- SnPt$_2$GeTe$_2$ (space group P-1, #2): r2SCAN+rVV10 volume 22.7 Å³ per atom
- PdMgF$_6$ (space group P2$_1$/c, #14): r2SCAN+rVV10 volume 12.4 Å³ per atom; vs measured: PdMgF6 (R-3): volume 12.06 Å³/atom (diffraction)
- InBr$_3$ (indium(III) bromide) (space group C2/m, #12): r2SCAN+rVV10 volume 30.9 Å³ per atom; vs measured: volume 30.33 Å³/atom (diffraction)
- Ba(OH)$_2$ (barium hydroxide) (space group Cc, #9): r²SCAN volume 12.3 Å³ per atom; vs measured: Ba(OH)2 (P21/c): volume 12.54 Å³/atom (295 K, diffraction)